Simulation summary

C18H16Cl2N4Pd [P-1] by r2SCAN+D3(BJ) -> volume per atom 10.2 Å³ per atom [observed: volume 10.46 Å³/atom (100 K, diffraction)]
Cs2PbF2I4 [I4/mmm] by r2SCAN meta-GGA -> volume per atom 41.7 Å³ per atom
NaLi2Rh3S6 [R-3], uniaxial [0001] strain of -0.8% by HSE06 hybrid DFT -> volume per atom 16.3 Å³ per atom
In3Ga4P4As3 [R3m] by DFT (PBEsol) -> volume per atom 23.5 Å³ per atom
AgScSiSe4 [I-4] by DFT (PBEsol) -> volume per atom 24.8 Å³ per atom
ScGeSe3 [Cmc21] by r2SCAN+rVV10 -> volume per atom 24.0 Å³ per atom
beta-WSnO4 by PET-OMat-S (machine-learned potential) -> volume per atom 18.5 Å³ per atom [observed: WSnO4 (Pnna): volume 13.65 Å³/atom (diffraction)]
Ca3Ag2In [P4/mmm] by DFT-LDA -> volume per atom 23.9 Å³ per atom
CuAu6Al [P4/mmm] by MACE-MPA-0 (machine-learned potential) -> volume per atom 17.0 Å³ per atom
SbB3N4 [Cm] by DFT (PBEsol) -> volume per atom 9.8 Å³ per atom
Ti3Ru2Al [P4/mmm] by HSE06 hybrid DFT -> volume per atom 14.7 Å³ per atom
NaBrF2 [R-3m] by r2SCAN meta-GGA -> volume per atom 17.9 Å³ per atom
NbRh3 [P63/mmc] by PET-OMAD-S (machine-learned potential) -> volume per atom 14.2 Å³ per atom [observed: NbRh3 (Pm-3m): volume 14.34 Å³/atom (diffraction)]
Cs2SrTe2O8 [R-3m] by SevenNet-l3i5 (machine-learned potential) -> volume per atom 20.7 Å³ per atom
CeSF [P4/nmm] by SevenNet-l3i5 (machine-learned potential) -> volume per atom 18.2 Å³ per atom [observed: volume 18.58 Å³/atom (diffraction)]
CH3N3O2Se [P-1], 8 GPa by PET-OMat-S+D3(BJ) (machine-learned potential) -> volume per atom 9.3 Å³ per atom
Co3CuAl2 [P3m1], 4.5 GPa by PET-OMat-S (machine-learned potential) -> volume per atom 11.7 Å³ per atom
SmAgGe [Cmc21] by DFT (PBEsol) -> volume per atom 21.9 Å³ per atom
Ge2Te5 [C2/m] by PET-MAD-S 1.6 (machine-learned potential) -> volume per atom 33.5 Å³ per atom
Cu2ZnTiS4 [Pmn21] by PET-OMat-S+D3(BJ) (machine-learned potential) -> volume per atom 18.5 Å³ per atom
KAg3HfTe4 [P-43m] by DFT-LDA -> volume per atom 32.8 Å³ per atom
LaY3Si4 [Cm], ordered, space group Cm, 39% unlike pairs by DFT (PBEsol) -> volume per atom 22.0 Å³ per atom
Ti2SnPtS8 [P3m1] by GFN1-xTB (tight binding) (remark: doubtful: it relaxed to a cell whose proportions differ from the given one's by over 8%) -> volume per atom 17.1 Å³ per atom
W3Pt [Pm-3n] by SevenNet-0 (machine-learned potential) -> volume per atom 16.0 Å³ per atom
CH3Br [Cmc21] by DFT-LDA -> volume per atom 11.2 Å³ per atom
ScAlO3 [R-3c] by DFT (PBEsol) -> volume per atom 9.4 Å³ per atom [observed: ScAlO3 (Pnma): volume 9.30 Å³/atom (293 K, diffraction)]
Ti6Al2O [P-3m1] by MACE-MPA-0 (machine-learned potential) -> volume per atom 15.1 Å³ per atom
LaCrCl2F4 [I4/mmm], non-spin-polarized by DFT (PBEsol) -> volume per atom 22.1 Å³ per atom
BeCd3S4 [P-43m] by vdW-DF2 -> volume per atom 24.1 Å³ per atom
scheelite-type BaWO4 [I41/a] by r2SCAN meta-GGA -> volume per atom 16.9 Å³ per atom
Ta6AlGa [Amm2] by SevenNet-0 (machine-learned potential) (remark: doubtful: it relaxed to a cell whose proportions differ from the given one's by over 8%) -> volume per atom 17.5 Å³ per atom
La8Al2Sb2SeS3 [C2/m] by r2SCAN meta-GGA -> volume per atom 30.3 Å³ per atom